formula	symmetry	system	functional	remark	result	experiment
TaVSe5	P-1, No. 2	-	DFT-PBEsol	-	density 7.039 g cm⁻³; ⟨dNN⟩ 2.436 Å; lattice constant a 5.792 Å; unit cell dimension b 7.156 Å; c-axis lattice parameter 7.905 Å; average first-shell bond length around the Se site 2.486 Å	-
Sr2ZrTiO6	P4/mmm	on the lattice of Ba2ZrTiO6	DFT-r2SCAN	-	median optical transition energy E_med 7.209 eV	-
In3Ga2BSb6	P3m1, No. 156	+2% biaxial strain in the (11-20) plane, other dimensions held	AM05	-	calculated bandgap 0.0 eV	-
BaNiSn2	Cmcm, No. 63	-	DFT (LDA)	-	ΔHf -0.6 eV atom⁻¹	-
TiNi4Si5	P4/mmm, No. 123	-	PET-OMat-S (machine-learned potential)	without LO-TO splitting	highest-frequency Γ mode without LO–TO splitting 335 cm-1	-
CaCdCu4O6	Pmm2, No. 25	-0.5% biaxial strain in the (001) plane	DFT-r2SCAN	-	589 nm reflectivity 18.00 %; index of refraction at 589 nm 1.926; optical constant k at λ = 589 nm 0.913; index of refraction at 193 nm 1.789; optical constant k at λ = 193 nm 0.948	-
CaPbC2O6	R-3	-	TM	-	ΔHf -1.9 eV atom⁻¹	-
MoFe4Au	F-43m	+1% biaxial strain in the (001) plane	DFT-PBEsol	doubtful	density 11.56 g cm⁻³; ⟨dNN⟩ 2.477 Å; shortest Au–X distance (X in the first shell) 2.744 Å; longest Au–neighbour distance in the first coordination sphere 2.889 Å; lattice strain perpendicular to the (001) planes -0.910 %	-
PbSnTe2	P2/m	-	DFT-HSE06	-	calculated bandgap 0.4 eV	-
RbAs4N3O6	P6/mmm	-	DD-r2SCANH	-	calculated bandgap 5.4 eV	-
Cu2ZnGeSe4	C2, No. 5	-	PET-MAD-S 1.6 (machine-learned potential)	-	mean atomic volume 22 Å³/atom	Cu2ZnGeSe4 (I-42m): volume 21.73 Å³/atom (diffraction)
Li2MgCdAs2	P-4m2, No. 115	-	rMGGAC	-	conduction-band effective mass 0.31 m_e	-
Ba2Mg4CoPt	Amm2, No. 38	Amm2 order with 67% unlike pairs	SOGGA11	-	magnetic moment per atom 0.1 μB/atom	-
La5SbBi4	I4/m, No. 87	+2% uniaxial strain along [001]	DFT-HSE06	-	calculated bandgap 0.0 eV	-
TiSnPt2S8	C2/m, No. 12	+1.6% uniaxial strain along [001]	HSEsol	-	calculated bandgap 1.2 eV	-
YAlO3	Pnma, No. 62	-	DFT-HSE06	-	calculated Eg (direct) 7.372 eV	-